Simulation summary

r2SCAN-L gives SiO2 in No. 141 a volume of 8.6 Å³ per atom. In experiments on SiO2 (P3121), the volume is 12.62 Å³/atom (diffraction). GW (G0W0 from HSE06) predicts that CdH12TeO9 in No. 146 (cell parameters taken from MgH12TeO9) has a calculated band gap of 6.91 eV. PET-OMat-S (machine-learned potential) predicts that YFe3Ni2 in No. 191 has a volume of 14.2 Å³ per atom. DFT-r2SCAN predicts that GaIn3N2Sb2 in No. 6 (uniaxial strain ∥ [001]: +2.4%, transverse dimensions constant) (remark: doubtful) has an energy relative to the unstrained cell of 2.003 meV/atom. MACE-MPA-0 (machine-learned potential) gives RuWMoO8 in No. 8 (under biaxial strain of -1.5% in the (100) plane) an energy relative to the unstrained cell of 7.497 meV/atom and a mean in-plane stress, positive in tension of -5.648 GPa. PET-OMat-S (machine-learned potential) gives Hf3Zr2CrN6 in No. 10 a bulk modulus of 247 GPa. rVV10 gives C12H16CdN2S8 in No. 12 ((010) in-plane biaxial strain of +1.6%, no out-of-plane cell relaxation) a calculated smallest direct gap of 1.279 eV. HISS predicts that Zr6SnBi2 in No. 189 has a calculated band gap of 0.00 eV. r2SCAN+D3(BJ)-ATM+SOC predicts that C4H20B4F2N2O6 in No. 2 (P = 3 GPa) has a volume of 7.1 Å³ per atom. DFT-HSE06 predicts that L21 GdAg2In (+4.5% shear deformation between [110] and [001]) has a density of states within about 0.2 eV of the Fermi level of 0.283 states/eV per atom, a spin polarisation near the Fermi level of -14.92 % and a largest spin moment on one atom of 7.114 μB. DFT-r2SCAN gives Mg2Y2MnS6 in No. 12 (cell parameters taken from Mg2Sc2MnS6) a mean electron effective mass of 0.44 electron masses. DFT-HSE06 gives CuAg3Cd2Ge2S2Te6 in No. 1 (P = 2 GPa) a lattice constant a of 7.389 Å, a lattice constant b of 7.437 Å, a lattice constant c of 8.518 Å, a density of 5.931 g/cm³, a mean distance to the nearest neighbour of 2.466 Å and a shortest distance from Cd to its first shell of neighbours of 2.605 Å. DFT (LDA) predicts that BiAsS4 in No. 82 has a volume of 23.0 Å³ per atom. DFT-HSE06 gives Nb3Ru6AlAg2 in No. 71 (remark: doubtful: the average over energy may be far from the value at the Fermi level itself, and can even change the other way) a density of states within about 0.4 eV of the Fermi level of 0.669 states/eV per atom. DFT-PBEsol gives GeSnSTe in No. 11 a mean distance from the Ge site to its 6 nearest neighbours of 2.818 Å. DFT-PBEsol gives YbPd3B2 in No. 191 (remark: doubtful: two programs disagree under PBEsol) a formation energy of -0.51 eV per atom.